1. LuSe2 (space group Pmmn, No. 59), ε_[100] = +3%, uniaxial: DFT-PBEsol (remark: doubtful: the k-mesh, or the interpolation on it, may be too coarse) E_strain 1.519 meV/atom
2. ScMn2P2 (space group I4/mmm): optPBE-vdW volume 14 Å³/atom
3. FeS2I (space group C2/m, No. 12), +4.5% isotropic strain within the (001) plane: GAM density of states within about 0.4 eV of the Fermi energy 1.012 states/eV per atom, maximum site-projected spin moment 2.469 μ_B
4. CrNi2S4 (space group P-1): DFT-PBEsol (remark: not the ground state) formation energy from the elements -0.5 eV per atom
5. NbW4Mo5 (space group P4/mmm, No. 123): MS-PBEl volume 16 Å³/atom
6. Co3AuIn5Sn3 (space group Cm): hybrid DFT (HSE06) calculated band-gap energy 0.0 eV
7. BaSrMgH6 (space group P3m1, No. 156): AM05 calculated band-gap energy 2.7 eV
8. NbSnPtS6 (space group P3m1), at 1 GPa: r2SCAN+rVV10 volume change -2.706 %
9. K2InH5 (space group P4/mmm, No. 123): hybrid DFT (HSE06) formation energy from the elements -0.1 eV per atom
10. KCuC2N2 (space group R-3m, No. 166): DFT-PBEsol average electron effective mass 0.91 m0
11. Cs2ScI5 (space group P4/mmm, No. 123), ε_[001] = +1.5%, uniaxial: hybrid DFT (HSE06) (remark: doubtful) average electron effective mass 2.44 m0
12. InAt (space group Fm-3m, No. 225): DFT (LDA) volume 40 Å³/atom
13. NaBSe2 (space group I-42d, No. 122): DFT-PBEsol hole eff. mass (directional harmonic avg.) 0.368 m0, isotropic shear modulus μ (Hill approximation) 17.66 GPa, Hill Young's modulus EH 47.48 GPa, elastic constant C11 109.0 GPa, elastic constant C12 34.57 GPa
14. Sr3Sc2O7 (space group I4/mmm, No. 139): DFT (r2SCAN) 589 nm reflectivity 1.088 %, n(589 nm) 1.044, imaginary part of the refractive index at 589 nm 0.210, n(193 nm) 2.459, imaginary part of the refractive index at 193 nm 0.661
15. TlGaF6 (space group R-3), -1.5% biaxial strain in the (0001) plane: DFT (r2SCAN) volume 13 Å³/atom
16. NbZrN2 (space group C2/m): DFT-PBEsol volume 11 Å³/atom
17. Sc4ZrO (space group C2/c, No. 15): SevenNet-0 (machine-learned potential) formation energy from the elements -1.0 eV per atom
18. Ag2TiGaO4 (space group C2/m, No. 12): DFT-PBEsol formation energy from the elements -1.7 eV per atom
19. Mn2CoIn (space group F-43m, No. 216): SOGGA (remark: doubtful) magnetic moment 0.5 Bohr magnetons per atom [expt.: saturation moment per atom = 0.475 μB (polycrystal, 5 K, SQUID)]
20. AlGa3Sn4S4 (space group Pm, No. 6): r2SCAN+rVV10 formation energy from the elements -0.4 eV per atom
21. MgAl2O4 spinel (space group Fd-3m), +0.75% uniaxial strain along [111]: r2SCAN-L calculated band-gap energy 5.8 eV
22. InSnBi (space group Cm): DFT-PBEsol unit cell dimension a 7.368 Å, lattice parameter b 4.219 Å, unit cell dimension c 6.328 Å, density 8.079 g/cm³, average nearest-neighbor distance 3.080 Å, angle β between the conventional lattice vectors a and c 112.4 deg
23. La2Co2Pb (space group R-3m, No. 166): rev-vdW-DF2 (remark: doubtful: it includes the strain energy of another functional's geometry) formation energy from the elements 0.1 eV per atom
24. GaAlSTeSe (space group P1, No. 1), -1.5% isotropic strain within the (100) plane: rSCAN hole eff. mass (directional harmonic avg.) 0.601 m0, E_strain 3.449 meV/atom, average in-plane stress (tensile positive) -1.270 GPa